First-principles data

formula  symmetry  system  method  result  measured
rhombohedral Ga<sub>3</sub>AlAs<sub>3</sub>Sb  No. 160  +1.2% biaxial strain in the (0001) plane  r2SCAN  calculated lowest direct band-gap energy E<sub>dir</sub> 0.237 eV  -
Na2InBiBr6  R3  -  MGGAC  calculated lowest direct band-gap energy E<sub>dir</sub> 2.795 eV  -
bcc Ar  No. 229  -  MN15  calculated lowest direct band-gap energy E<sub>dir</sub> 11.24 eV  Ar (Fm-3m): band gap = 14.2 eV (exciton series limit in absorption and reflection)
cubic LiVIrAl  No. 216  -  HSE06  calculated lowest direct band-gap energy E<sub>dir</sub> 1.189 eV; m<sub>h</sub>* (harmonic average over directions) 0.308 m₀  -